First-principles data

When Y2MgCu3Ge4 (P-4m2) is calculated with r2SCAN, the stiffness coefficient c44 is 21.8 GPa.
We ran r2SCAN with spin–orbit coupling on hole-type charge carriers in Ba2MgO3 (C2/c, no. 15) and found that its maximum power factor divided by relaxation time at 300 K is 11 ×10¹⁰ W/(m K² s), its maximum power factor divided by relaxation time at 600 K is 14 ×10¹⁰ W/(m K² s) and its maximum power factor divided by relaxation time at 900 K is 15 ×10¹⁰ W/(m K² s).
We ran r2SCAN with spin–orbit coupling on ScZrMnNi3 (R3m, no. 160) and found that its orbital moment of Zr for c-axis magnetisation is -0.015 Bohr magnetons, its orbital moment of Mn for c-axis magnetisation is 0.010 Bohr magnetons, its orbital magnetic moment of scandium with spins along the a axis is -0.007 Bohr magnetons and its orbital magnetic moment of zirconium with spins along the a axis is -0.013 Bohr magnetons.
When chromium substituting for zirconium in amorphous Zr33.33O66.67 (at.%) is calculated with HSE06 (remark: this method missed its lab check; a learned potential made the glass), the 1σ site-to-site variation in the vertical trap level above EV, charge state change 0 to +1 is 0.16 eV, the 1σ site-to-site variation in the vertical trap level above EV, charge state change 0 to -1 is 0.37 eV, the 1σ site-to-site variation in the vertical trap level above EV, charge state change -1 to 0 is 0.16 eV, the 1σ site-to-site variation in the vertical trap level above EV, charge state change -1 to -2 is 0.17 eV and the 1σ site-to-site variation in the vertical trap level above EV, charge state change -2 to -1 is 0.51 eV.
We ran r2SCAN on SrIr4Zn8 (I4/mmm, no. 139) and found that its electric field gradient Vzz at Ir is -32.3 ×10²¹ V/m² and its Ir-site field-gradient asymmetry parameter is 0.21.
When Ti2FeCo3 (R-3m, no. 166) is calculated with r2SCAN with spin–orbit coupling, the orbital moment of Ti for c-axis magnetisation is -0.037 Bohr magnetons, the orbital moment of Fe for c-axis magnetisation is 0.050 Bohr magnetons and the orbital magnetic moment of titanium with spins along the a axis is -0.039 Bohr magnetons.
When AgCuGa2Te2Se2 (C2, no. 5) is calculated with r2SCAN+rVV10, the 1D u_rms(Ag) at 298 K is 0.157 Å, the 1D u_rms(Cu) at 298 K is 0.143 Å, the 1D u_rms(Ga) at 298 K is 0.111 Å, the 1D u_rms(Te) at 298 K is 0.110 Å and the 1D u_rms(Se) at 298 K is 0.111 Å.
When Mn2Co2IrPtGa2 (P-4m2) is calculated with r2SCAN with spin–orbit coupling, the orbital moment of Mn for c-axis magnetisation is 0.042 Bohr magnetons, the orbital moment of Ir for c-axis magnetisation is -0.058 Bohr magnetons, the orbital moment of Pt for c-axis magnetisation is 0.013 Bohr magnetons, the orbital magnetic moment of manganese with spins along the a axis is 0.044 Bohr magnetons, the orbital magnetic moment of iridium with spins along the a axis is -0.076 Bohr magnetons and the orbital magnetic moment of platinum with spins along the a axis is 0.014 Bohr magnetons.
When Na3Pa2NpN6 (C2/m) is calculated with r2SCAN, the magnetic moment is 0.0 μB per atom.
When La4YN4 (C2/m, no. 12) is calculated with r2SCAN, the volume is 20 Å^3/atom.
We ran r2SCAN with spin–orbit coupling on Ba2V3F12 (P-1, no. 2) and found that its MCA constant is 0.016 MJ/m³ and its E_MAE is 0.0078 meV per magnetic atom.
When Ba2ScOsO6 (Fm-3m) is calculated with r2SCAN with spin–orbit coupling, the orbital moment of Os for c-axis magnetisation is -0.082 Bohr magnetons, the orbital moment of O for c-axis magnetisation is 0.008 Bohr magnetons, the orbital magnetic moment of osmium with spins along the a axis is -0.075 Bohr magnetons and the orbital magnetic moment of oxygen with spins along the a axis is 0.008 Bohr magnetons.
We ran r2SCAN on YIrO4 (P21/c, no. 14) and found that its calculated band gap with SOC is 0.16 eV.
When Rh2UO6 (P42/mnm, no. 136) is calculated with HSE06 with spin–orbit coupling (remark: The electrons are so heavy that they may hop rather than move in bands, which the calculation assumes), the σ/τ at zero doping and T = 900 K is 0.00011 ×10¹⁸ per Ω m s.
When SrHgSiS4 (Ama2, no. 40) is calculated with r2SCAN+rVV10, the electric field gradient Vzz at Hg is -27.2 ×10²¹ V/m² and the Hg-site field-gradient asymmetry parameter is 0.17.
We ran r2SCAN with spin–orbit coupling on CrSeI (Cmcm, no. 63) and found that its MCA constant is 0.26 MJ/m³, its E_MAE is 0.14 meV per magnetic atom, its μ₀H_a is 1.6 T, its magnetic hardness parameter is 1.43 and its theoretical (BH)_max is 31 kJ/m³.
We ran r2SCAN on Hg2Ta2O7 (Fd-3m) and found that its absolute value of eQV_zz/h at the tantalum nucleus is 135 MHz and its highest-frequency Ta NQR line is 28.8 MHz.
When LaPtSn2 (Immm, no. 71) is calculated with r2SCAN, the electric field gradient Vzz at Pt is 8.61 ×10²¹ V/m² and the Pt-site field-gradient asymmetry parameter is 0.74.
When MgFeP4O12 (C2/c, no. 15) (300 K) is calculated with r2SCAN+U, the median mean free path Λ of thermal energy carriers is 20 nm, the median vg of heat-carrying phonons is 3.2 km/s and the τ_median of heat-conducting phonons is 5.6 ps.
When TiTa3O6 (R-3, no. 148) is calculated with r2SCAN+U, the electron polaron effective mass is 7.7 mₑ and the m_pol (holes) is 4.1 mₑ.
In experiments on EuGa4 (I4/mmm), the Curie-Weiss temperature is 0.5 K (give or take 0.1, along c, by magnetic susceptibility, on a single crystal). When EuGa4 (I4/mmm, no. 139) is calculated with r2SCAN+U, the Curie-Weiss temperature θCW is -13 K.
We ran HSE06 on NaLi2HfF8 (I-4) and found that its max abs(m) in F atomic spheres is 0.20 Bohr magnetons.
We ran r2SCAN+rVV10 shifted to the HSE06 gap on NaScTe4 (P4/nbm) and found that its α at 589 nm (direct transitions only) is 21 per μm.
When FeS (hexagonal troilite, P-62c) is measured, the band gap is 0.04 eV. We ran HSE06 on mackinawite (FeS) (P4/nmm, no. 129) and found that its calculated minimum direct energy gap is 2.24 eV.
We ran r2SCAN+rVV10 on Ca5Sb2P (Pnma, no. 62) and found that its hole effective mass along [010] is 1.2 mₑ, its hole effective mass along the c axis is 5.0 mₑ and its mh* (∥ a) is 44 mₑ.
When Ba2Rh3PdSn4 (P-4m2, no. 115) is calculated with r2SCAN, the ratio of bulk to shear moduli (K/G) is 6.94, the transverse wave speed cT is 1.24 km/s, the average elastic wave velocity vm is 1.41 km/s and the Debye characteristic temperature is 146 K.
When hole-type charge carriers in Ca2Sn3O8 (C2/m, no. 12) is calculated with HSE06 with spin–orbit coupling (remark: The holes are so heavy that they may hop rather than move in bands, which the calculation assumes), the thermoelectric power (TEP) at 900 K with doping of 1e+18 per cubic centimetre is 872 μV K⁻¹, the thermoelectric power (TEP) at 900 K with doping of 1e+19 per cubic centimetre is 674 μV K⁻¹, the thermoelectric power (TEP) at 900 K with doping of 1e+20 per cubic centimetre is 476 μV K⁻¹ and the thermoelectric power (TEP) at 900 K with doping of 1e+21 per cubic centimetre is 278 μV K⁻¹.
When a niobium monovacancy in ordered LiTa0.125Nb0.875O3 (R3, no. 146) (9b site (0.17, 0.83, 0.11), under growth conditions most favorable to the defect) is calculated with r2SCAN with HSE06 band edges, the E_f(q = +2, EF = E_VBM) is 3.22 eV, the E_f(q = +1, EF = E_VBM) is 5.00 eV, the E_f(q = 0, EF = E_VBM) is 6.12 eV and the E_f(q = -1, EF = E_VBM) is 8.58 eV.
When Sr7Ca2 (P-31m, no. 162) is calculated with r2SCAN, the nearest-neighbour bond length d(Sr–Ca) is 4.19 Å and the nearest-neighbour spacing d(Sr–Sr) is 4.21 Å.
When Al3O3(PO4) (R3m, no. 160) is calculated with r2SCAN, the m_pol (holes) is 13 mₑ.
We ran r2SCAN with spin–orbit coupling on RaRu2O6 (P-31m, no. 162) and found that its orbital moment of Ru for c-axis magnetisation is -0.011 Bohr magnetons and its μ_orb of Ru (spins ∥ b) is -0.016 Bohr magnetons.
When the Mössbauer signal from 193Ir nuclei in La2IrAg (Pnma, no. 62) is calculated with r2SCAN, the ΔEQ(Ir) is 2.26 mm/s, the electric field gradient Vzz at Ir is 13.1 ×10²¹ V/m² and the Ir-site field-gradient asymmetry parameter is 0.86.